DFT (PBEsol) gives Li₅HBr₃F (Cm) (remark: doubtful) a hole effective mass (harmonic mean over directions) of 0.815 m_0. r2SCAN meta-GGA gives A15 V₃Ge (Pm3̄n) (uniaxial [001] strain of -1.5%, laterally clamped) an electronic DOS in a window of about ±0.2 eV centered on the Fermi energy of 1.355 states/eV per atom, a ΔE vs. the undeformed cell of 2.134 meV atom⁻¹ and a uniaxial stress (tension positive) of -4.190 GPa. PET-OMAD-S (machine-learned potential) gives zinc hafnium antimonide (ZnHfSb) (P4/nmm) a highest Γ-point phonon frequency of the simulation cell of 192.8 1/cm. DFT (PBEsol) predicts that AuAsTe₄ (C2/m) (uniaxial strain ε = -0.75% along [100]) (remark: without LO-TO splitting) has a highest Γ-point phonon frequency of 159 1/cm. DFT (PBEsol) gives Cu₂YGeP (I4mm) a volume of 15.5 Å3/atom. DFT (PBEsol) gives Ga₆InAs₅Sb₂ (Imm2) ((001)-plane biaxial strain: +2%, cell clamped out of plane) a lowest q = 0 optical phonon frequency ν_opt (minus sign if imaginary) of 35.33 1/cm. PET-MAD-S 1.6 (machine-learned potential) gives the Zr-Au-Cu compound ZrAuCu₂ (Pmm2) (remark: doubtful: it relaxed to a cell whose proportions differ from the given one's by over 8%) a VRH shear modulus G of 30.00 GPa, an E_VRH of 83.24 GPa, a Hill-averaged Poisson ratio of 0.387, a longitudinal acoustic velocity (polycrystalline average) of 3.867 km/s, an isotropic aggregate VS of 1.658 km/s and a Debye temperature from elastic constants of 222.3 K. DFT-LDA gives titanium sulfide (Ti₂S) (P6₃/mmc) a volume of 15.1 Å3/atom. Measurements on Ti2S (Pnnm) find a volume of 14.72 Å³/atom (diffraction).